- Ac2SiBr2 (#164), sheet, 3L: N12 E_vac − E_CBM 4.1 eV
- In5Sr (#216): DFT-r2SCAN unit-cell edge length a 8.823 Å
- InScS2 (#194): DFT-PBEsol c33 118.4 GPa, c44 30.17 GPa, polycrystalline Poisson's ratio ν (Hill average) 0.246, isotropic aggregate V_P 4.768 km/s, polycrystalline shear wave velocity 2.769 km/s, Θ_D (elastic) 329.2 K
- NaK2SbCl6 (#146), neutral Sb-on-Cl antisite defect (site 1 of 2), supercell of 30 atoms: DFT-HSE06 theoretical largest gap near E_F 2.007 eV, theoretical energy gap between occupied and unoccupied states 2.007 eV
- ScInGaAlAs4 (Pm): DFT (LDA) cell volume per atom 25 Å3/atom
- MoWTa3 (#12): SevenNet-0 (machine-learned potential) VRH shear modulus G 42.71 GPa, polycrystalline Young's modulus (Hill) 121.0 GPa, polycrystalline Poisson's ratio ν (Hill average) 0.417, isotropic aggregate V_P 4.347 km/s, polycrystalline shear wave velocity 1.642 km/s, Θ_D (elastic) 214.7 K
- Zn4SiGeSe8 (#82): DFT-r2SCAN formation energy per atom -0.5 eV atom⁻¹
- Zn4SSeTe2 (Pmm2), neutral Te-on-Zn antisite (next to 2 Se and 2 Te), 32-atom cell: DFT-PBEsol (remark: doubtful: the moment doesn't fit the electron count, so bands are partly filled on this k-mesh) net spin magnetisation per cell 1.86 Bohr magnetons, maximum site-projected spin moment 0.533 Bohr magnetons
- Pd2NbTiSi2 (#31), As at the Si position (next to 2 Nb, 4 Pd and 3 Ti), 12.5% As doping: WC (remark: doubtful: the average over energy may be far from the value at the Fermi level itself, and can even change the other way) average DOS within approximately ±0.4 eV of the Fermi level 0.592 states/eV per atom
- GeCr2VSe6 (#146), neutral interstitial H atom, 40-atom supercell, elemental reference states: DFT-PBEsol E_f 0.5 eV
- GaZn4Au (#123), (110) facet, 7.3 Å thick film: r2SCAN+SOC WF 4.4 eV
- AlCo3Sc2, (10-10) film, thickness t ≈ 9 Å (ordered-cell indices), Fe substitution at the outermost Co sites: DFT-HSE06 total magnetic moment per atom 0.7 μ_B/atom
- Zn3HgS3Se (#160), neutral Se vacancy defect, 32-atom supercell, elemental reference states: r2SCAN+rVV10+SOC (remark: doubtful: it includes the strain energy of another functional's geometry) E_f 2.5 eV
- SnSr2Sb2 (#127), (100) facet, 8.2 Å thick film: DFT-PBEsol surface energy per unit area 0.6 J m⁻²
- PtSbSe (#156), (11-20) facet, 7.8 Å thick film: DFT-r2SCAN surface energy per unit area 0.8 J m⁻²
- CaMoO4 (C2/m), W substituting for Mo (site 1 of 2), 12.5% W: DFT-PBEsol (remark: doubtful: the cell isn't fully relaxed) theoretical largest gap near E_F 4.001 eV, theoretical energy gap between occupied and unoccupied states 4.001 eV; vs measured: undoped CaMoO4 (I41/a): band gap 3.87 eV (powder, optical band gap)
- Bi2Pd4Sr (#140), neutral interstitial H atom, 28-atom supercell, elemental reference states: DFT-r2SCAN E_f 0.5 eV
- Au5Cu4Ge (P4/mmm), (110) surface, 4.4 Å film: DFT-r2SCAN WF 4.9 eV
- Ga3Se2S (#156), Te at the Se position (site 4 of 4), site fraction 1/12: r2SCAN+rVV10 energy of substitution 0.8 eV
- CsRbIn2O2 (Cm), (010) surface, 3.6 Å film: DFT-HSE06 average distance from each atom to its closest neighbor 2.322 Å, height difference between the highest and lowest nuclei in the film 6.195 Å, shortest interatomic distance 2.110 Å
- Co5Te6 (#148): DFT (LDA) (remark: doubtful: it includes the strain energy of another functional's geometry) formation energy per atom 0.0 eV atom⁻¹
- AlSr2GeP (#11), (010) facet, 12.7 Å thick film: HISS E_vac − E_CBM 2.8 eV
- ZrLa2CaO6 (#148), (10-10) facet, 5.2 Å thick film: DFT-r2SCAN theoretical direct gap E_g,dir 3.326 eV
- Mn (#63), (010) facet, 13.7 Å thick film: MEAM (force field) surface energy per unit area 1.5 J m⁻²
- In2PdZr (#63), (001) facet, 3.5 Å thick film: PBEsol+DMFT maximum long-time d-shell magnetic moment in the paramagnetic phase 0.019 Bohr magnetons, largest instantaneous d-electron local moment 0.765 Bohr magnetons, quasiparticle mass renormalisation 1.003
- CoRu3Ca2B4 (#115), Pd at the Ru position (site 3 of 3), site fraction 1/12: DFT-PBEsol energy of substitution -0.4 eV
- AlGa2Rh4Y (#166), neutral Rh-on-Ga antisite defect, supercell of 32 atoms: DFT-r2SCAN average DOS within approximately ±0.4 eV of the Fermi level 0.353 states/eV per atom
- YCuP (I41md), (110) surface, 4.1 Å film: DFT-r2SCAN WF 3.2 eV
- Mo2W3GeSi9 (#42), neutral Mo vacancy defect, supercell of 45 atoms: DFT-r2SCAN average DOS within approximately ±0.4 eV of the Fermi level 0.128 states/eV per atom
- Sn2Zn3CdO8 (#166), neutral Zn-on-Sn antisite defect, supercell of 28 atoms: HSEsol theoretical energy gap between occupied and unoccupied states 0.540 eV, net spin magnetisation per cell 2 Bohr magnetons, maximum site-projected spin moment 0.468 Bohr magnetons
- Ca2Al2O5 (Ima2), Sr substituting for Ca, 1 in 8: PBEsol+D3(BJ) (remark: doubtful: it includes the strain energy of another functional's geometry) energy of substitution 0.5 eV
- ScHf2Zn9, (100) film, about 8 Å thick (on the ordered crystal's own axes), with Ag for the outermost Zn: DFT-PBEsol average distance from each atom to its closest neighbor 2.593 Å, geometric thickness (center to center of the outermost atoms) 7.224 Å, distance from a substituted site to the nearest host atom in the film 2.457 Å